First-principles data

Ra2YOsO6 [Fm-3m] by PBE0-1/3 (remark: not the ground state) → calculated widest band gap in the vicinity of the Fermi level 3.449 eV, calculated E_LUMO − E_HOMO 3.449 eV, largest local spin magnetic moment μ_spin 1.721 μ_B
ordered In₀.₁₂₅Ga₀.₈₇₅N [Pm], Al-for-Ga substitution (Al_Ga) (site 2 of 7), 1 in every 14 substituted by HLE17 → calculated widest band gap in the vicinity of the Fermi level 1.902 eV, calculated E_LUMO − E_HOMO 1.902 eV
Na₂MnTeO₆ [R3], N-for-O substitution (N_O) (3-fold site), 1 in every 24 substituted by r2SCAN+rVV10 (remark: doubtful) → calculated widest band gap in the vicinity of the Fermi level 1.775 eV, calculated E_LUMO − E_HOMO 1.775 eV
Ga₄Al₄N₇P [Cm] by r2SCAN0 → calculated widest band gap in the vicinity of the Fermi level 1.807 eV, calculated E_LUMO − E_HOMO 1.807 eV
AgAlSnSe₄ [I4̄], P-for-Se substitution (P_Se), 1 in every 20 substituted by hybrid DFT (HSE06) → calculated widest band gap in the vicinity of the Fermi level 1.422 eV, calculated E_LUMO − E_HOMO 1.422 eV, net spin magnetic moment per cell 1 μ_B, largest local spin magnetic moment μ_spin 0.457 μ_B; vs experimental value: undoped AgAlSnSe4 (tetragonal): band gap 1.85 eV
Pb3O4 [Pbam], Hf substituting for Pb (site 1 of 2), 1 in 12 by DFT-PBEsol → calculated widest band gap in the vicinity of the Fermi level 0.989 eV, calculated E_LUMO − E_HOMO 0.989 eV; vs experimental value: undoped Pb3O4 (P42/mbc): band gap 2.1 eV (powder, optical)
ordered Cd₀.₇₅Zn₀.₂₅Se [Pm], neutral Cd vacancy (V_Cd) (site 3 of 3), 32-atom simulation cell by hybrid DFT (HSE06) (remark: doubtful: the run may have ended in a false, metastable or unconverged electronic or spin state) → calculated widest band gap in the vicinity of the Fermi level 1.678 eV, calculated E_LUMO − E_HOMO 0.000 eV
ordered Mg₀.₂₅Zn₀.₇₅O [I4/mmm], neutral Mg vacancy (V_Mg), 40-atom simulation cell by r2SCAN0 (remark: doubtful: the moment doesn't fit the electron count, so bands are partly filled on this k-mesh) → calculated widest band gap in the vicinity of the Fermi level 3.691 eV, calculated E_LUMO − E_HOMO 0.000 eV, net spin magnetic moment per cell 1 μ_B, largest local spin magnetic moment μ_spin 0.090 μ_B; vs experimental value: Mg0.25Zn0.75O (alloy, wurtzite, P63mc): band gap 3.8 eV (film, 300 K, optical absorption)
molybdenum tetrabromide [C2/m], neutral Br vacancy (V_Br) (site 1 of 3), 30-atom simulation cell by HISS → calculated widest band gap in the vicinity of the Fermi level 0.490 eV, calculated E_LUMO − E_HOMO 0.000 eV, net spin magnetic moment per cell 9 μ_B, largest local spin magnetic moment μ_spin 1.676 μ_B
Sc₅GaN₆ [Pmmm] by HISS → calculated widest band gap in the vicinity of the Fermi level 1.927 eV, calculated E_LUMO − E_HOMO 1.927 eV
α-PbO2-type titanium dioxide by DD-RSH-CAM → calculated widest band gap in the vicinity of the Fermi level 5.038 eV, calculated E_LUMO − E_HOMO 5.038 eV; vs experimental value: TiO2 (Pbcn): band gap 3.18 eV (powder, nanostructure, valence-loss EELS and UV-VIS diffuse reflectance)
niobium oxide dibromide, Sb-for-Nb substitution (Sb_Nb) in a sheet, 1 in every 8 substituted by hybrid DFT (HSE06) → calculated widest band gap in the vicinity of the Fermi level 1.210 eV, calculated E_LUMO − E_HOMO 1.210 eV